With r²SCAN, we obtain for GaInNi2Fe4 (P-4m2) (in the unit cell of Fe4Ni2AlGa) a nearest-neighbor distance averaged over all atoms of 2.451 Å and a ⟨d⟩ from the In site to its 8 NNs of 2.522 Å.
With TM, we obtain for RhCoMnTa (I-4m2) a density of states N(E) averaged over approximately EF ± 0.4 eV of 0.952 states/eV per atom and a maximum spin magnetic moment on a single atom of 2.432 μB.
Calculations on Ni2YB2 (Fddd) with v2-sregTM yield a density of states N(E) averaged over approximately EF ± 0.2 eV of 0.546 states/eV per atom.
With rev-vdW-DF2, we obtain for AlGaS3 (Cmc21) a volume of 19.7 Å3/atom.
Calculations on Fe2WMoAs4 (Pm) with HISS yield a computed band gap of 0.00 eV.
With HSE, we obtain for BiU2N2 (I4/mmm) (+2.4% biaxial strain in (001), no Poisson relaxation) a density of states N(E) averaged over approximately EF ± 0.2 eV of 0.511 states/eV per atom, a spin polarisation in the vicinity of the Fermi level of 58.62 % and a maximum spin magnetic moment on a single atom of 1.464 μB.
Calculations on CaMnRuGe2 (I-4m2) (spins up-up-down) with GGA-PBEsol yield a magnetic moment per atom of 0.18 μB/atom.
Calculations on PdV2Se6 (C2/m) with r2SCAN+D3(BJ) yield a ΔEf of -0.61 eV/atom.
Calculations on LaIrSbO6 (P312) (on the lattice of LaTaSbO6) with LAK yield a magnetic moment per atom of 0.11 μB/atom.
Calculations on Ga4PdCo2Ir (R-3m) with r²SCAN yield a computed band gap of 0.00 eV.
With GGA-PBEsol, we obtain for TiPtGeSi (P4mm) a volume of 15.0 Å3/atom.
Experiment gives unstrained In2BaO4 (monoclinic, P21/c) a band gap of 2.8 eV (powder, diffuse reflectance). Calculations on In2BaO4 (P21/m) (under biaxial strain of +0.8% in the (100) plane) with TPSSh yield a computed band gap of 3.20 eV.
Calculations on Sn2In3PtSr3 (P-62m) with revTPSS yield a density of states N(E) averaged over approximately EF ± 0.2 eV of 0.381 states/eV per atom.
Calculations on AlCdCsP2 (C2/m) with SCAN (remark: doubtful: it includes the strain energy of another functional's geometry) yield a ΔEf of -0.49 eV/atom.
With GGA-PBEsol, we obtain for Ag5Lu (C2/m) a volume of 18.0 Å3/atom.
Calculations on C6H12Se2 (P-1) with HSE06+D3 (remark: doubtful) yield a hole conductivity effective mass (directional harmonic mean) of 4.538 m₀.
With HISS, we obtain for WAs2 (C2/m) a computed band gap of 0.00 eV.
Calculations on RhBaSO6 (P312) (+2.25% shear deformation between [0001] and [11-20]) with HSE yield a maximum spin magnetic moment on a single atom of 0.642 μB.
With r2SCAN+rVV10, we obtain for C6H6Cl6FeO9Ru2 (P-1) (pressurized to 1 GPa) a longest center-to-vertex distance in the H coordination polyhedron of 0.994 Å and a volume change of -5.408 %.
With DFT-LDA, we obtain for WMoTe4 (P-6m2) a hole conductivity effective mass (directional harmonic mean) of 1.264 m₀.
With GGA-PBEsol, we obtain for Rh2Ir2ZrY3 (P4mm) a volume of 18.9 Å3/atom.
Calculations on CuPd2Mo (I4/mmm) with DFT-LDA yield a density of states N(E) averaged over approximately EF ± 0.2 eV of 0.813 states/eV per atom and an average Fermi velocity of 2.920 10⁵ m/s.
With HLE17, we obtain for ZrSi4C5 (P3m1) a computed minimum direct band gap of 1.206 eV.
With r²SCAN, we obtain for Sn2InCuO6 (R3) (+1% axial strain in the [11-20] direction) a mean strain normal to the load axis of -0.357 %.